Simulation summary

Rb2 S4 Te1 [#14] by r2SCANh -> calculated minimum direct band gap 2.66 eV, calculated band gap including spin-orbit coupling 2.51 eV, crystallographic density Dx 3.01 g/cm3, ΔE vs. competing phases 64 meV atom⁻¹
B1 N1 Nb2 [#63] by r²SCAN -> minimum eigenvalue of the electron-phonon resistivity tensor ρe-ph at 300 K 16.48 μΩ·cm
Yb-Hg compound YbHg₂ [#191] by r²SCAN -> net magnetization 0.00 μB/atom
Sc₂UO₆ (scandium uranium oxide) [#162] by r²SCAN -> formation enthalpy -3.56 eV atom⁻¹
B4 C1 [#8] by r²SCAN -> largest eigenvalue of κ_lat (r2SCAN, phonon BTE, T = 300 K) 167.76 W/(m K)
Heusler CuAuZn₂ by r²SCAN -> crystallographic density Dx 11.49 g/cm3, ΔE vs. competing phases 15 meV atom⁻¹, cohesive energy 2.72 eV atom⁻¹, DOS at EF 0.23 per eV per atom
Cu1 La3 Se7 Si1 [#173] by HSE -> calculated band gap 2.27 eV
La3CuGeSe7 [P63] by HSE -> calculated band gap 2.15 eV; vs observed: band gap = 2.0 eV (hexagonal, approximate value)
Dy₃GaS₆ (dysprosium gallium sulfide) [#36] by r²SCAN (remark: 4f moments left out) -> net magnetization 0.00 μB/atom
TaMoN [P4/nmm] by r²SCAN -> shear modulus G 183.1 GPa, elastic modulus (E) 462 GPa
Na-Sn compound Na₄Sn [#87] by GGA-PBEsol -> logarithmically averaged phonon energy ħω_log including SOC 8.6 meV, electron–phonon coupling constant times mean square phonon energy, including spin–orbit coupling 25 meV²
SnNb2O6 [C2/c] by HSE -> calculated band gap 2.65 eV; vs observed: optical gap = 2.3 eV (powder, diffuse reflectance)
Ga₂AlN₃ (gallium aluminum nitride) [#44] by r²SCAN -> volume per atom 11.1 Å^3/atom
Ruddlesden–Popper Sr₄Ti₃O₁₀ by r2SCANh -> calculated band gap 3.12 eV; vs observed: Sr4Ti3O10 (I4/mmm): band gap = 3.39 eV (film, 49.3 nm, in the basal plane, ellipsometry and reflectivity)
Ba₂NdAlO₅ (barium neodymium aluminum oxide) [#4], (101̄) face by r²SCAN -> specific surface energy 0.88 J/m2
Hf₃TiSn₄O₁₂ (hafnium titanium tin oxide) [#6] by HSE -> formation enthalpy -2.48 eV atom⁻¹
chalcopyrite CuAlTe₂ by strained cells' stresses (r2SCAN) -> P-wave modulus (AMSET input) 92 GPa
Ge1 O4 V1 [#109] by r2SCAN+U -> calculated Kane energy EP of the lowest direct interband transition 0.01 eV, calculated blueshift of the optical absorption onset from the electronic band gap 0.30 eV, birefringence (λ = 589 nm) 0.050, refractive index at 589 nm 2.90
InWO₄ (indium tungsten oxide) [#2] by r²SCAN -> formation enthalpy -2.04 eV atom⁻¹
β-LaSc₃(BO₃)₄ by HSE -> calculated band gap 6.38 eV
Ca-Hg-Sn compound CaHgSn [#186] by Meep, on r2SCAN+rVV10 -> WGP extinction ratio at 248 nm 19.0 dB, wire grid polarizer transmission (248 nm) 47 %
La3AlO [Pm-3m] by r2SCAN+rVV10 -> formation enthalpy -1.49 eV atom⁻¹
MgSc₂O₄ (magnesium scandium oxide) [#64] by HSE -> calculated band gap 5.22 eV
TlTaCl6 [C2/c] by HSE06 with spin-orbit coupling where it matters, over all directions -> conduction-band effective mass 1.71 m₀
CsAg3Te3 [C2/m], (001) surface by r²SCAN -> specific surface energy 0.18 J/m2
Rh₂O₃(II) by r²SCAN -> crystallographic density Dx 8.31 g/cm3, ΔE vs. competing phases -33 meV atom⁻¹, cohesive energy 4.77 eV atom⁻¹; vs observed: density = 8.36 g/cm³ (II, orthorhombic Pbna, 298 K, X-ray density)
FeVMoO₇ (iron vanadium molybdenum oxide) [#2] by derived from Berry phases for the Born charges (r2SCAN+U) -> maximum principal-axis Born charge Z* for Mo 5.67 e
Gd-Ir-Ga compound GdIrGa₅ [#123] by r²SCAN -> net magnetization 0.00 μB/atom
NiZnSb (nickel zinc antimonide) [#216] by r²SCAN -> crystallographic density Dx 8.03 g/cm3, ΔE vs. competing phases -28 meV atom⁻¹, cohesive energy 3.13 eV atom⁻¹, DOS at EF 0.36 per eV per atom
RbCuBr₂ (rubidium copper bromide) [#63] by r2SCAN+rVV10 -> shear modulus G 9 GPa, elastic modulus (E) 25 GPa
Mo-Al compound Mo₃Al₈ [#12] by r²SCAN -> volume per atom 14.9 Å^3/atom
Ba3Gd2O5(O2) [C2/m] by HSE06, on the structure from r2SCAN -> ion-clamped dielectric constant from the HSE06 hybrid functional 3.55